PdP₂O₆ [Pmna], uniaxial [100] strain of +1.5% by DFT (PBEsol) -> volume per atom 14 Å³ per atom [measured: unstrained PdP2O6 (Pmna): volume 13.41 Å³/atom (diffraction)]
MgHg4Se5 [I-4] by MACE-MPA-0 (machine-learned potential) -> volume per atom 30 Å³ per atom